DFT results

According to r²SCAN, silver molybdate (Ag2MoO4) (Fd-3m) has a magnetic moment of 0.0 μB per atom. According to r2SCAN+U, Cs2Cu3NiF10 (P-1) has a volume of 15 Å³ per atom. According to r2SCAN+rVV10, CaCd2P2 (P-3m1) has a volume of 22 Å³ per atom. In the lab, CaCd2P2 (P-3m1) shows a volume of 22.28 Å³/atom (diffraction). According to r²SCAN, MnNi9Ga2 (P4/mmm) has a volume of 11 Å³ per atom. At the r2SCAN+rVV10 level, half-Heusler HfIrBi (F-43m) shows a theoretical band gap of 0.0 eV. At the r²SCAN level, YMoC2 (Pnma) shows a formation energy of -0.4 eV per atom. At the r2SCAN+U+rVV10 level, MnVOF5·4H2O (P21) shows a volume of 9 Å³ per atom. At the r2SCAN+DMFT at 600 K with U = 6.6 eV and a fixed double counting, paramagnetic level, Fe5NiB2 (I4/mcm) (u: 6.6, double counting: fixed, bands: r2scan, kelvin: 600) shows a paramagnet's gap by DMFT of 0.0 eV, a paramagnet's largest lasting local moment along one axis by DMFT of 1.32 μB and a largest instantaneous local moment along one axis by DMFT of 2.12 μB. According to r²SCAN, Ag2MnSiSe4 (Pmn2_1) has a shear modulus of 14 GPa and a Young's modulus of 38 GPa. According to r²SCAN, a (105)-oriented TaMo7 surface (Immm) has a surface energy of 3.3 J/m². At the r²SCAN level, a (312)-oriented Ti2Si surface (I4/mcm) shows a work function of 3.9 eV. According to r²SCAN, Rb2Ba2O3 (R-3m) has a volume of 25 Å³ per atom. According to HSE06, Mg2GaCr3S8 (R-3m) has a theoretical band gap of 2.4 eV. According to r2SCAN+DMFT at 600 K with J = 0.5 eV and a fixed double counting, D8₈ Mn5Si3 (j: 0.5, double counting: fixed, bands: r2scan, kelvin: 600) has a magnetic ions' share of the states at the poorer edge of the gap by DMFT, taken as 0 if there is no gap or a wide band sets it of 0.00 %. At the the RPA on the volume (on r2SCAN's orbitals) level, elpasolite Cs2LiLaBr6 (Fm-3m) shows a volume by the RPA of 34.87 Å³ per atom. At the PBEsol level, La2Rh6B (Fm-3m) shows a density of 10.63 g/cm³, an energy above competing phases of 32 meV/atom and a states at Fermi level of 0.79 per eV per atom. According to r²SCAN, Ba2CoO4 (Pnma) has a formation energy of -2.3 eV per atom. At the the RPA on a second structure type (on r2SCAN's orbitals) level, KIrS2 (R-3m) shows a relative energy of the chalcopyrite form by the RPA of 307 meV per atom and an absolute RPA energy difference from the chalcopyrite form of 307 meV per atom. At the r²SCAN level, Al2CS (R-3m) shows a formation energy of -0.7 eV per atom. At the HSE06 level, silicon ditelluride (SiTe2) (P2_1/c) shows a theoretical least direct gap of 1.83 eV and a theoretical band gap with spin-orbit coupling of 1.15 eV. According to PBEsol+DMFT at 600 K with a fixed double counting, V5Ge (Cmmm) has a magnetic ions' share of the states at the poorer edge of the gap by DMFT, taken as 0 if there is no gap or a wide band sets it of 0.00 %. According to r²SCAN, Ca5Si2N6 (C2/m) has a bulk modulus of 104 GPa. At the the RPA on formation and cohesion (on r2SCAN's orbitals) level, Ca3(TeO3)2Br2 (C2/m) shows a cohesive energy by the RPA of 4.21 eV per atom and a formation energy by the RPA of -2.20 eV per atom. At the RPBE against the same mixture relaxed again level, Na6Ag7 (R-3m) (compare: mixture) shows an energy in RPBE above the mixture of its competing phases of 7 meV per atom. At the r²SCAN level, V5Se8 (C2/m) shows a bulk modulus of 64 GPa. According to r²SCAN, GdV2O4 (I4_1/amd) has a formation energy of -2.9 eV per atom. At the r²SCAN level, Nd2LuOs2 (Immm) (remark: 4f moments left out) shows a magnetic moment of 0.0 μB per atom. At the HSE06 level, β-NaFeO2-type zinc germanium nitride shows a theoretical band gap of 3.2 eV. In experiments on it, the band gap is 3.3 eV (orthorhombic, direct). According to r²SCAN, Ti3Co2Ga3 (P-62m) has a density of 6.84 g/cm³, an energy above competing phases of 42 meV/atom, a cohesive energy of 4.47 eV/atom and a states at Fermi level of 0.45 per eV per atom. According to r²SCAN, Mn3Co2 (R-3m) has a magnetic moment of 0.0 μB per atom. According to r²SCAN, La2CCl (R-3m) has a volume of 24 Å³ per atom. Experimentally, it has a volume of 23.54 Å³/atom (diffraction). According to r²SCAN, Rb2KAlO3 (C2/m) has a shear modulus of 19 GPa and a Young's modulus of 49 GPa.